Calculated properties

- V2WNbS8 [#156], Ta atom occupying a Nb lattice site, 1-in-4 replacement: BEEF-vdW density of states within about 0.4 eV of the Fermi level 0.385 states/eV per atom, spin polarisation near the Fermi level -23.64 %, net spin moment of the cell 7.293 μB, largest spin moment on one atom 0.889 μB
- AlGa3P3As [#25], (1 0 0) facet, film thickness 9.7 Å: DFT (LDA) ionization energy 5.47 eV
- AlSc3N2 [#194], C atom occupying a N lattice site, 1-in-16 replacement: HISS density of states within about 0.4 eV of the Fermi level 0.248 states/eV per atom
- SnLa4Sb2 [#122], In atom occupying a Sn lattice site, 1-in-4 replacement: DFT (LDA) (remark: doubtful: it includes the strain energy of another functional's geometry) substitution energy 0.87 eV
- Ba2GeTe5 [#8], neutral Te monovacancy (site 2 of 4), 32-atom supercell, referenced to the pure elements: optB88-vdW (remark: doubtful: it includes the strain energy of another functional's geometry) formation energy 0.16 eV
- Ru2IrSi3 [P4/mmm], (101) surface, 11.2 Å film: PET-OMat-S (machine-learned potential) surface energy 1.63 J/m2
- moncheite (platinum ditelluride), Ti atom occupying a Pt lattice site, 25% Ti doping: DFT-PBEsol (remark: doubtful: it relaxed to a cell whose proportions differ from the given one's by over 8%) density of states within about 0.4 eV of the Fermi level 0.433 states/eV per atom
- Rb2MgCl2Br2 [I4/mmm]: SevenNet-0+D3(BJ) (machine-learned potential) volume 30.5 Å³/atom
- AlAu2Pd2 [#139]: DFT-PBEsol formation energy -0.50 eV/atom
- MoMgF5 [#15], neutral Mg monovacancy, 28-site supercell: RS-DDH (remark: not the ground state; doubtful) calculated widest gap near the Fermi level 2.188 eV, calculated gap between filled and empty levels 1.674 eV
- sodium monouranate [#55]: mTASK calculated smallest direct gap 2.487 eV
- SnHfS4 [#15], 2D sheet, 2 layers thick: HSE06+D3 ionization energy 7.37 eV
- Fe5B2Si [#69], Al atom occupying a Si lattice site, 1-in-4 replacement: PBEsol+DMFT largest lasting moment of a d shell in the paramagnet 0.893 μB, largest instantaneous moment of a d shell 1.913 μB
- Al2TiCl8 [#15]: DFT-r2SCAN largest spin moment on one atom 1.641 μB
- AlAu4 [#65]: PET-OMAD-S (machine-learned potential) volume 17.6 Å³/atom; vs lab value: AlAu4 (P213): volume 16.59 Å³/atom (diffraction)
- Ag2ThBa2Se5 [#12], (1 0 0) facet, film thickness 19.0 Å: DFT-HSE06 electron affinity 3.01 eV